NbTaAl [Imma] was studied in PBEsol+DMFT, where its theoretical band-gap energy equals 0.0 eV.
PdTe2 [P-3m1] was studied in GGA-PBEsol, where its cell volume per atom equals 24 Å^3/atom. In experiments on PdTe2 (P-3m1), the volume is 23.90 Å³/atom (113 K, diffraction).
RbMgP3O6 [R3] was studied in PBEsol+D3, where its orientationally averaged effective hole mass (harmonic average) equals 2.067 mₑ.
Within PET-OMat-S (machine-learned potential), ordered Sn0.5Ge0.5O2 [P21212] is found to have a κ_l,avg (300 K) of 11.73 W/m·K and an isotopically pure lattice thermal conductivity κ_pure at 300 K, averaged over x, y and z of 11.96 W/m·K.